Computed values

YInOSe2 in P4/nmm was studied in GGA-PBEsol, where its calculated band-gap energy equals 0.73 eV. monoclinic ordered W0.5Mo0.5Si in P21/m, no. 11 was studied in GGA-PBEsol, where its electronic density of states near the Fermi level (within about 0.2 eV) equals 0.146 states/eV per atom, its VRH shear modulus G equals 135.4 GPa, its E_Hill equals 342.1 GPa, its Hill-averaged Poisson ratio equals 0.264, its speed of sound (longitudinal, polycrystalline) equals 6.486 km/s and its shear sound speed (polycrystalline) equals 3.675 km/s. Within r2SCAN-L, W5Mo in P4/mmm (on the lattice of Nb5Mo) is found to have an electronic density of states near the Fermi level (within about 0.2 eV) of 0.504 states/eV per atom. Within GGA-PBEsol, monoclinic AuO2Sb in P21/m, no. 11 is found to have a ΔEf of -0.76 eV atom⁻¹. cubic CdCoMnNi in F-43m, no. 216 was studied in PET-OMat-S (machine-learned potential), where its speed of sound (longitudinal, polycrystalline) equals 4.818 km/s, its shear sound speed (polycrystalline) equals 2.388 km/s and its Debye temperature from elastic constants equals 335.1 K. Within HSE06+D3(BJ), rhombohedral Se2Ta in R-3m, no. 166 is found to have an average volume per atom of 20.7 Å³ per atom. Measurements on Se2Ta (P63/mmc) find a volume of 21.67 Å³/atom (diffraction). orthorhombic CuIn2Ir in Pmmm, no. 47 was studied in HSE, where its calculated band-gap energy equals 0.00 eV. Within r²SCAN, orthorhombic Ag4GaInLi2 in Cmmm, no. 65 (lattice fixed to that of Ag4Zn2InGa) (remark: without LO-TO splitting) is found to have a top zone-centre optical mode of 349 cm⁻¹. Within r²SCAN, hexagonal AlO2STi4 in P-6m2, no. 187 is found to have an average volume per atom of 12.4 Å³ per atom. orthorhombic H2MoSr2 in Fmmm, no. 69 was studied in GGA-PBEsol, where its electronic density of states near the Fermi level (within about 0.4 eV) equals 0.657 states/eV per atom, its spin polarization near the Fermi level equals -62.28 % and its ω_max(Γ) of the simulation cell equals 992.0 cm⁻¹. Within rev-vdW-DF2, monoclinic K2N9Na in C2/m, no. 12 is found to have a directional harmonic mean hole mass ⟨1/mh*⟩⁻¹ of 2.364 m0. Within r²SCAN, cubic ordered Ba0.25Sr0.75O in Pm-3m, no. 221 (P = 6 GPa) is found to have an average volume per atom of 17.3 Å³ per atom. Within GGA-PBEsol, monoclinic Pb3Te4Zn in C2/m, no. 12 is found to have a bulk modulus K of 47 GPa. Within GGA-PBEsol, cubic HgTe in F-43m, no. 216 (ε_[110] = -1.5%, uniaxial) is found to have an average volume per atom of 34.5 Å³ per atom. Experiment gives unstrained HgTe (F-43m) a volume of 33.70 Å³/atom (diffraction). Within rVV10+SOC, Ti2PtS2Se4 in P3m1 is found to have an electronic density of states near the Fermi level (within about 0.2 eV) of 0.299 states/eV per atom. Within HISS, InGa3AsSb3 in P3m1 is found to have a calculated band-gap energy of 0.00 eV.